{"compound": "HfS3", "space_group": "P2_1/m, no. 11", "system": "uniaxial strain ε = +3% along [100]", "method": "SCAN0", "theoretical smallest direct gap [eV]": 2.857, "measured": "HfS3 (monoclinic ZrSe3-type, P21/m): smallest direct gap = 2.3 eV (nanostructure, UV-vis-NIR absorption)"}
{"compound": "B7NP6", "space_group": "I-4m2", "method": "hybrid DFT (HSE06)", "theoretical smallest direct gap [eV]": 1.350}
{"compound": "AuAgC4P4", "space_group": "P2/c, no. 13", "method": "hybrid DFT (HSE06)", "theoretical smallest direct gap [eV]": 1.929}
{"compound": "Ga3Al3Sb2PAs3", "space_group": "Cm, no. 8", "method": "hybrid DFT (HSE06)", "theoretical smallest direct gap [eV]": 1.795, "hole mass (harmonic mean over directions) [m_e]": 0.193}
{"compound": "AlGaPbBr6", "space_group": "R3, no. 146", "system": "uniaxial strain ε = -0.5% along [11-20]", "method": "HSE06+D3(BJ)", "theoretical smallest direct gap [eV]": 3.632}
{"compound": "CaSrPBr", "space_group": "R3m", "method": "SCAN", "theoretical smallest direct gap [eV]": 2.096}
{"compound": "Rb2CaMgSb2", "space_group": "P-4m2, no. 115", "system": "uniaxial strain ε = -1% along [001]", "method": "GW (G₀W₀@PBEsol)", "theoretical smallest direct gap [eV]": 1.894}
{"compound": "GeBi2Sb2Te7", "space_group": "P-3m1, no. 164", "method": "HSE06@PBE", "theoretical smallest direct gap [eV]": 0.524}